Computed values

| compound | symmetry | case | lab value | theory | mean atomic volume [Å^3/atom] |
|---|---|---|---|---|---|
| Hg2Ge2P3As | #5 | - | - | r2SCAN | 23.1 |
| Ca6Ni2PdIn3 | #65 | - | - | HSE06 | 24.7 |
| TaPt8 | I4/mmm | +1.6% uniaxial strain along [100] | - | PET-OMat-S (machine-learned potential) | 15.8 |
| ZrTi5N6 | P-3m1 | - | - | PET-OMAD-S (machine-learned potential) | 9.7 |
| Bi4Te3 | R-3m | - | - | rVV10 | 36.5 |
| ScPt2Zn3 | P6/mmm | +1% biaxial strain in the (0001) plane | - | r2SCAN+D3(BJ) | 16.0 |
| FeAl | #221 | - | volume 12.32 Å³/atom (diffraction) | SevenNet-0 (machine-learned potential) | 11.8 |
| Hg2GeSiAs4 | I-4 | +1% uniaxial strain along [001] | - | PBEsol+D3 | 24.0 |